We ran LDA (VWN) on tetradymite-type Bi2Se2Te and found that its calculated lowest direct band-gap energy E_dir is 0.431 eV. As measured, Bi2Se2Te (alloy, R-3m) has a band gap of 0.25 eV (ARPES at 10-80 K).
When Ge2SiSn [No. 24] is calculated with GFN1-xTB (tight binding), the mean atomic volume is 25.4 Å3/atom.
We ran DFT (LDA) on CGeSi4 (11-20) [No. 156] (slab thickness = 3.6 Å) (remark: doubtful: it includes the strain energy of another functional's geometry) and found that its specific surface energy is 0.81 J/m^2.
We ran SevenNet-0 (machine-learned potential) on LaYH6O6 [P-6] and found that its formation energy per atom is -1.98 eV/atom.
We ran HSE06@PBE on SnGe3SSe3 [Pm] and found that its calculated maximum gap around the Fermi energy is 1.154 eV and its calculated ε(lowest unoccupied) − ε(highest occupied) is 1.154 eV.
When Au2CuPt3 (100) [No. 12] (slab thickness = 4.2 Å) is calculated with DFT-PBEsol, the specific surface energy is 1.96 J/m^2.
When Br6Cd2CsRb [No. 225] is calculated with rev-vdW-DF2, the electron effective mass m* is 0.14 m_0.
We ran DFT (r2SCAN) on Heusler MnNi2Sb (110) [No. 225] (slab thickness = 8.4 Å) and found that its D(E) averaged from about 0.2 eV below to about 0.2 eV above EF is 0.561 states/eV per atom, its near-EF spin polarization is -21.44 % and its highest spin moment of any atom is 4.131 Bohr magnetons.
We ran DFT-PBEsol on aluminum at the silicon position (Al_Si) (6-fold site) in GeNi4Si3 [No. 38] (8.33% Al-doped) and found that its D(E) averaged from about 0.4 eV below to about 0.4 eV above EF is 0.273 states/eV per atom.
We ran PBE+D3(BJ) on IrTe2 [No. 164] and found that its D(E) averaged from about 0.4 eV below to about 0.4 eV above EF is 0.520 states/eV per atom.
When LaScBi2Al4O12 [P-42m] is calculated with SevenNet-0+D3(BJ) (machine-learned potential), the mean atomic volume is 10.4 Å3/atom.
We ran DFT-PBEsol on rock-salt BrCs (001) [No. 225] (slab thickness = 7.2 Å) and found that its specific surface energy is 0.09 J/m^2.
We ran SevenNet-l3i5 (machine-learned potential) on the (010) surface of Cd3SSeTe [Cm] (4.4 Å film) and found that its specific surface energy is 0.19 J/m^2.
When the (101) surface of CuAl2-type Ta2Ni [I4/mcm] (9.6 Å film) is calculated with DFT-PBE, the E_vac − EF is 4.26 eV.
We ran SevenNet-l3i5 (machine-learned potential) on the neutral selenium self-interstitial (Se_i) in RuSeTe [No. 31] (24-atom host supercell, chemical potentials taken from the elemental phases) and found that its formation energy E_f is 1.72 eV.
We ran hybrid DFT (HSE06) on cubic AsB (110) (slab thickness = 15.3 Å) and found that its calculated Eg is 1.03 eV. Measurements on AsB (cubic, F-43m) find a band gap of 2.1 eV (single crystal, (110) face, approximate, interior of cleaved surface, p-type, possible tip-induced band bending, scanning tunnelling spectroscopy).
When a sheet of 3R-MoSSe [R3m] (1 layer) is calculated with r2SCAN+rVV10 (remark: doubtful), the EA is 4.42 eV.
When GaIn3SSe3 [No. 8] is calculated with r2SCAN+D3(BJ), the mean atomic volume is 27.5 Å3/atom.
When the neutral germanium vacancy (V_Ge) in Ge3N8Sn3 [No. 146] (28-atom supercell) is calculated with DFT-PBE (remark: doubtful: the moment doesn't fit the electron count, so bands are partly filled on this k-mesh), the cell spin magnetic moment is 2.79 Bohr magnetons and the highest spin moment of any atom is 0.469 Bohr magnetons.
When Ru2Si (001) [No. 62] (slab thickness = 11.1 Å) is calculated with DFT-PBEsol, the average nearest-neighbour interatomic distance is 2.416 Å, the vertical distance between the film's topmost and bottommost nuclei is 9.602 Å and the shortest nearest-neighbor distance is 2.329 Å.
When fcc Au (110) (slab thickness = 17.2 Å) is calculated with DFT-PBE, the D(E) averaged from about 0.2 eV below to about 0.2 eV above EF is 0.295 states/eV per atom.
We ran DFT (LDA) on BiSb3S3Te3 [Cm] (remark: doubtful: the gap is so narrow that the bands may be crossed or inverted) and found that its calculated lowest direct band-gap energy E_dir is 0.126 eV.
When AlN2Sc [No. 12] is calculated with DFT (LDA), the mean interatomic distance between aluminum and its 6 nearest neighbouring atoms is 2.076 Å.
We ran MACE-MPA-0 (machine-learned potential) on the neutral gallium vacancy (V_Ga) in GaIn3P4 [No. 160] (32-atom host supercell, chemical potentials taken from the elemental phases) and found that its formation energy E_f is 2.83 eV.
When a sheet of rhombohedral graphite (C) [R-3m] (2 layers) is calculated with DFT (LDA) (remark: doubtful), the E_vac − EF is 4.52 eV. In experiments on C (graphene monolayer, P63/mmc), the work function is 4.4 eV (monolayer, UPS).
We ran DFT (LDA) on lithium at the cadmium position (Li_Cd) in CdS8Zn7 [No. 156] (sublattice concentration 1/4) (remark: doubtful: it includes the strain energy of another functional's geometry) and found that its substitution energy is -0.40 eV.
When As2Ga5P2Sb (100) [No. 119] (slab thickness = 4.0 Å) is calculated with DFT-PBE, the calculated Eg is 0.78 eV.
When Fe3Pd2Pt (110) [No. 123] (slab thickness = 7.7 Å) is calculated with DFT-PBEsol, the net magnetization is 1.73 μ_B/atom.
When neutral antisite tungsten on the silver sublattice (W_Ag) (site 1 of 2) in Ag2GeSe6W [No. 146] (30-atom host supercell, chemical potentials taken from the elemental phases) is calculated with rev-vdW-DF2 (remark: doubtful: it includes the strain energy of another functional's geometry), the formation energy E_f is 0.43 eV.
When NiPt (10-10) [No. 166] (slab thickness = 5.4 Å) is calculated with DFT-PBEsol, the net magnetization is 0.60 μ_B/atom.
When the neutral oxygen vacancy (V_O) (site 2 of 2) in Fe2O6RuSc [No. 146] (40-atom supercell) is calculated with DFT-PBE (remark: doubtful: the average over energy may be far from the value at the Fermi level itself, and can even change the other way), the D(E) averaged from about 0.4 eV below to about 0.4 eV above EF is 0.523 states/eV per atom and the near-EF spin polarization is -22.40 %.
When neutral antisite tellurium on the tungsten sublattice (Te_W) in MoSe2Te2W [No. 156] (24-atom host supercell, chemical potentials taken from the elemental phases) is calculated with DFT-PBE (remark: doubtful: it includes the strain energy of another functional's geometry), the formation energy E_f is 3.98 eV.